compound, space group, case, functional, remark, result, experimental value
In3P2As, No. 119, -, GFN1-xTB (tight binding), -, single-crystal elastic constant C44 26.15 GPa; Poisson's ratio (Voigt–Reuss–Hill average) 0.349; calculated Vickers hardness (empirical relation) 3.151 GPa; polycrystalline P-wave velocity 4.278 km s⁻¹; transverse acoustic velocity vT in polycrystalline form 2.058 km s⁻¹; Debye temperature from elastic constants 229.5 K, -
ScLuO3, No. 140, -, DFT (PBE), -, formation enthalpy -2.8 eV per atom, -
In3GaO6, No. 146, -, DFT (PBE), -, atomic volume 12 A^3/atom, -
Ga2SeS, -, isolated sheet, WC, doubtful, electron affinity χ 3.5 eV, -
gallium monoarsenide (GaAs), -, -, DFT-LDA, -, computed E_gap 0.4 eV, "band gap 1.42 eV (sphalerite, 298 K)"
Ga3AlP3Sb, No. 38, -, GFN1-xTB (tight binding), -, atomic volume 23 A^3/atom, -
Pb2SSe, No. 129, -, rVV10, -, atomic volume 29 A^3/atom, -
PbHgSeTe, No. 156, -, MACE-MPA-0 (machine-learned potential), without LO-TO splitting, highest Γ-point phonon frequency 118 1/cm, -
Y2FeCo3B4, No. 21, under uniaxial strain of +1.2% in the [001] direction, DFT (PBEsol), -, atomic volume 12 A^3/atom, -
Zr2Ni, No. 140, -, optB88-vdW, without LO-TO splitting, highest Γ-point phonon frequency 241 1/cm, -
Y2Zr2O7, Fd-3m, -, DFT (r2SCAN), doubtful, reciprocal of the direction-averaged inverse hole effective mass 1.254 m_0, -
ScBAlN3, P3m1, -, PET-OMAD-S (machine-learned potential), -, lowest zone-center optical phonon frequency (negative if imaginary) 40.64 1/cm, -
HgZn2Sn3P6, P-4m2, +3% biaxial strain in the (001) plane, DFT (PBE), -, atomic volume 25 A^3/atom, -
SnMoS4, P-6m2, -, vdW-DF-C09, -, lowest zone-center optical phonon frequency (negative if imaginary) 42.36 1/cm, -
InAlSb2, P3m1, -, PET-OMat-S (machine-learned potential), -, atomic volume 33 A^3/atom, -
In2AlBN4, No. 8, -, rev-vdW-DF2, -, electron band mass 0.15 m_0, -
MgZn2O3, No. 156, -, HSE06@PBE, -, computed E_gap 3.1 eV, "MgZn2O3 (alloy, P63mc): band gap 3.99 eV (film, optical transmission)"
SnGeS2Se2, -, isolated sheet, PW91, doubtful, valence band maximum below the vacuum level 5.8 eV, -
rutile-type silicon(IV) oxide, -, -, r2SCAN+rVV10, -, computed minimum direct band gap 6.330 eV, "optical gap 8.75 eV (single crystal, 290 K, optical absorption threshold)"
8H-zinc monosulfide, -, (10-10) in-plane biaxial strain of -0.5%, Stillinger-Weber (force field), -, atomic volume 20 A^3/atom, "unstrained ZnS (8-layer polytype, P63mc): volume 19.71 Å³/atom (diffraction)"
SnMoSe3Te, -, isolated sheet, optB88-vdW, doubtful, workfunction 5.5 eV, -
FeCoPdNi, No. 25, with the lattice vectors of FePtPdNi, DFT (PBE), -, DOS within ~0.4 eV of EF 0.934 states/eV per atom; spin polarisation of the electronic states near the Fermi level -63.61 %; highest spin magnetic moment among all atomic sites 3.210 Bohr magnetons, -
TaZrSi2, R-3m, +1% biaxial strain in the (0001) plane, MACE-MPA-0 (machine-learned potential), -, atomic volume 18 A^3/atom, -
GeSSe, -, isolated sheet, hybrid DFT (HSE06), "doubtful: the step to a band edge, which was taken from another method's bands, may not hold here", valence band maximum below the vacuum level 6.3 eV, -